Computed values

We ran DFT (PBE) on Sn2GeSiO8 (P1) (remark: doubtful: it includes the strain energy of another functional's geometry) and found that its ΔEf is -1.8 eV/atom.
We ran DFT (PBEsol) on SrPbSn2O6 (P4/mmm) and found that its lowest zone-center optical phonon frequency (negative if imaginary) is -90.24 1/cm.
When Pb2HfNbO6 (P4/mmm) (-0.75% biaxial strain in the (001) plane) is calculated with DFT (PBEsol), the length of lattice vector a is 4.041 Å, the cell parameter along the c axis is 8.197 Å, the ρ_calc is 9.700 g cm⁻³, the mean nearest-neighbour distance is 2.187 Å, the shortest Hf–X distance (X in the first shell) is 2.020 Å and the longest Hf–X distance (X = first-shell neighbor) is 2.080 Å.
We ran r2SCAN meta-GGA on ordered In0.75Ga0.25As (R3m) ((0001) in-plane biaxial strain of -0.8%) (remark: doubtful: the gap is so narrow that the bands may be crossed or inverted) and found that its calculated lowest direct bandgap is 0.031 eV. Experiment gives unstrained In0.75Ga0.25As (alloy, F-43m) a band gap of 0.57 eV (12 K, band-to-band photoluminescence peak).